Simulation summary

[GFN1-xTB (tight binding)] 2H-NbS2, P substitutional on S (PS), x_P = 6.25% (remark: doubtful: it relaxed to a cell whose proportions differ from the given one's by over 8%): density of states within about 0.4 eV of the Fermi level = 0.924 states/eV per atom
[HSE06 hybrid DFT] NbCoAl in Pnma, No. 62, (100) slab, 6.0 Å slab: calculated band gap = 0.00 eV
[HSE06 hybrid DFT] TlHfS2F in P21/m, No. 11: calculated band gap = 2.22 eV
[SevenNet-0 (machine-learned potential)] PbSn4SeTe4 in I4/mmm, No. 139, (100) slab, 6.6 Å slab: surface energy = 0.30 J/m²
[r2SCAN+D3(BJ)] Hf3TaSe4Te4 in Cm, sheet, 1 layer: work function = 4.80 eV
[HSE06 hybrid DFT] Sr3Cu4Al2 in C2/m, No. 12, Y substitutional on Sr (YSr) (15-fold site), 1/9 substitution: substitution energy = -0.37 eV
[r2SCAN+rVV10] CrGa3 in P42/mnm, No. 136, neutral Cr vacancy (VCr), 32-site supercell: calculated gap between filled and empty levels = 0.027 eV
[mBEEF] TiAu4 in I4/m, No. 87, Hf substitutional on Au (HfAu), x_Hf = 4.17%: density of states within about 0.4 eV of the Fermi level = 0.610 states/eV per atom
[SCAN+rVV10] GeCu2O4 in Fddd (remark: not the ground state): largest spin moment on one atom = 0.693 μB [experiment: GeCu2O4 (I41/amd): ordered moment 0.89 μB (for Cu, 2 K, neutron powder diffraction)]
[DFT (PBEsol)] Sc2BiTe in R3m, No. 160: density of states within about 0.4 eV of the Fermi level = 0.586 states/eV per atom
[SevenNet-l3i5 (machine-learned potential)] MoRhCo2 in P3m1 (remark: without LO-TO splitting): top optical phonon = 277 cm⁻¹
[r2SCAN meta-GGA] NaBi3O4Br2 in Amm2, No. 38, (110) slab, 7.8 Å slab: electron affinity = 2.91 eV